Simulation summary

When Li2BaMnV2O8 (P-3) is measured, the volume is 12.64 Å³/atom (293 K, diffraction).
Task: estimate the r²SCAN+U result for Li<sub>2</sub>BaMnV<sub>2</sub>O<sub>8</sub> (space group P-3).
Answer: volume 12.5 Å³/atom

Task: estimate the PBE result for Ca<sub>2</sub>Ni<sub>17</sub> (space group R-3m).
Answer: anisotropy field in PBE 2.3 T, magnetic hardness κ in PBE 1.67, bound on the energy product in PBE 34 kJ/m³ and magnetisation μ0M in PBE 0.41 T

Q: What does r2SCAN give for PdF3 (space group R-3c)?
A: The density is 5.27 g/cm³, the energy above competing phases is 19 meV/atom, the cohesive energy is 3.15 eV/atom and the states at Fermi level is 0.07 per eV per atom.

Q: What does r2SCAN give for Y<sub>2</sub>GaAs (space group Pmmn)?
A: The calculated band gap is 0.00 eV.

Q: What does HSE06 give for Li6NI2Br (space group I4/m)?
A: The calculated band gap is 3.54 eV.

Q: What does r2SCAN give for MnPt<sub>3</sub>Si (space group P4/nmm)?
A: The energy of formation is -0.75 eV/atom.

Task: estimate the r2SCAN result for Co(OH)2 (space group P212121).
Answer: largest atomic moment 2.41 μB, magnetisation 0.00 T and lead of parallel spins over the best other order -47 meV per magnetic atom

Q: What does r²SCAN+U+rVV10 give for Ni<sub>4</sub>CrCl<sub>10</sub> (space group C2/m)?
A: The volume is 20.1 Å³/atom.